## CoTe (cobalt monotelluride) [R3m, no. 160]
DFT-r2SCAN results
E_f: 0.03 eV per atom
experiment: CoTe (P63/mmc): formation enthalpy -38 kJ/mol (298 K)

## LaAlBr6 [Pnna, no. 52]
an estimate of Ce³⁺'s light (PBEsol ΔSCF and a learned potential's force constants, scaled to measurement) results
estimated photon energy of 5d → 4f emission from trivalent cerium: 3.34 eV

## (1 0 0)-oriented Y5Ni10Al2 surface [Imm2, no. 44], spin-unpolarized
DFT-r2SCAN results
electron work function: 3.66 eV

## WB2S4 [P-6]
r2SCAN with spin-orbit coupling results
r²SCAN spin-splitting energy ΔE at the VBM: 0.000 meV
linear spin-splitting coefficient at the valence band maximum (r2SCAN): 0.00 eV Å
Rashba contribution to the spin texture at the valence band edge (r2SCAN): 0.00 %
CBM spin splitting (r2SCAN): 215 meV
r2SCAN VBM valley splitting: 0.000 meV

## Hf3NbC4 [R-3m, no. 166]
DFT-r2SCAN results
magnetic moment per atom: 0.00 μB/atom

## (1 1 1)-oriented CaPt2Sn3 surface [Pn-3m, no. 224], slab: large
BEEF-vdW, on RPBE's structures results
O adsorption energy (BEEF-vdW): -0.28 eV
ΔE_CO* (BEEF-vdW): -0.59 eV
difference in adsorption energies (O minus CO) at the BEEF-vdW level: 0.31 eV

## Ca7Nb2O12 [P2/c]
DFT-r2SCAN results
magnetic moment per atom: 0.00 μB/atom

## chalcopyrite AuInTe2, compare: mixture
LDA against the same mixture relaxed again results
LDA energy relative to the mixture of competing phases: 19 meV/atom

## (1 0 0)-oriented antiperovskite Ni3InN surface
DFT-r2SCAN results
remark: on the NiIn side of (100), nearest to Ni
r2SCAN activation energy for dissociation of adsorbed CO2: 0.47 eV
ETS for CO2 dissociation in r2SCAN: 0.40 eV
r2SCAN dissociative adsorption energy of CO2 (adjacent fragments): -0.17 eV

## TlOsO4 [I4_1/a, no. 88]
DFT-r2SCAN results
E_f: -1.02 eV per atom

## Co4Ge [R-3m, no. 166]
DFT-r2SCAN results
crystal density: 9.03 g/cc
E_compound − E_competing phases: 46 meV/atom
atomisation energy per atom: 4.55 eV per atom
total DOS at the Fermi energy: 0.78 per eV per atom

## LaMgBi [P4/nmm, no. 129]
r2SCAN+rVV10 results
E_f: -0.66 eV per atom

## CsSc4FeIrTe2 [P4/mmm]
DFT-PBEsol results
crystal density: 5.96 g/cc
E_compound − E_competing phases: 27 meV/atom
total DOS at the Fermi energy: 0.41 per eV per atom

## InTe (indium(II) telluride) [P6_3/mmc, no. 194]
DFT-r2SCAN results
V/N: 37.5 Å³/atom
experiment: InTe (Fm-3m): volume 29.22 Å³/atom (diffraction)

## Co2GaGe2 [P-3m1, no. 164]
DFT-r2SCAN results
crystal density: 8.23 g/cc
E_compound − E_competing phases: 50 meV/atom
atomisation energy per atom: 4.08 eV per atom
total DOS at the Fermi energy: 0.30 per eV per atom

## Ruddlesden–Popper Cs2SnI2Cl2
HSE06 with spin-orbit coupling results
difference between the direct and fundamental band gaps (HSE06+SOC): 0.00 eV
SOC-induced band gap narrowing (HSE06): 0.18 eV

## Ti2Fe3Si [Immm, no. 71]
r2SCAN+rVV10 results
magnetic moment per atom: 0.00 μB/atom

## K2GeSi10 [Ama2, no. 40]
DFT-HSE06 results
E_f: 0.03 eV per atom

## RaAg2SiSe4 [I222]
r2SCAN+rVV10 results
modulus of elasticity in shear: 15 GPa
Young's modulus: 41 GPa

## Ta5Se2 [I4/mmm, no. 139]
optB86b-vdW results
elongation of the equilibrium crystal habit: 1
equilibrium crystal shape (ECS) flatness: 6.29
Wulff area fraction of the main facet family: 76 %
area-averaged γ of the equilibrium crystal shape (ECS): 0.64 J/m2
E_f of a 5 nm nanoparticle: -0.234 eV per atom
sphericity of the equilibrium crystal shape: 0.56

## AlPO4 (aluminum orthophosphate) [P-1, no. 2], (0 0 1) slab
r2SCAN+rVV10 results
ionisation potential from a semi-local functional: 8.64 eV
depth of the conduction band minimum below the vacuum level in semilocal DFT: 2.46 eV

## CsTa2O5F [P4_12_12, no. 92]
DFT-r2SCAN results
crystal density: 6.78 g/cc
E_compound − E_competing phases: -46 meV/atom
atomisation energy per atom: 6.67 eV per atom

## NdTaO4 (neodymium orthotantalate) [P2_1/c, no. 14]
DFT-HSE06 results
remark: 4f levels left out
calculated direct gap Eg^dir: 5.45 eV

## Ca2CuMoO6 [P-1, no. 2]
r2SCAN+U results
E_f: -2.37 eV per atom

## (1 1 -2)-oriented Y2C2Te surface [C2/m, no. 12]
r2SCAN+rVV10 results
γ_surf: 0.74 J/m2

## (1 1 2)-oriented ThGeS4 surface [I4_1/a, no. 88]
r2SCAN+rVV10 results
γ_surf: 0.54 J/m2

## Ti2CuGa5 [P4/mmm]
DFT-r2SCAN results
calculated E_gap: 0.00 eV

## (4 1 1)-oriented Th3Ni3Sb4 surface [I-43d, no. 220], spin-unpolarized
DFT-r2SCAN results
remark: may be polar
γ_surf: 1.41 J/m2

## ScTiP2 [R-3m, no. 166]
r2SCAN+rVV10 results
E_f: -1.47 eV per atom

## Mg6Ni16As7 [Fm-3m, no. 225]
DFT-r2SCAN results
V/N: 12.9 Å³/atom

## Y6CrO12 [R-3], (21-31) surface, no spin
DFT-r2SCAN results
E_vac − E_VBM: 5.92 eV

## BaSrZrNbO6 [R-3, no. 148], gap: HSE06, wavelength: 589, thickness: 500
r2SCAN with independent particles and HSE06's gap, at 589 nm results
refractive index n at 589 nm (below the direct band gap): 2.58
birefringence at 589 nm (if below the direct band gap): 1.029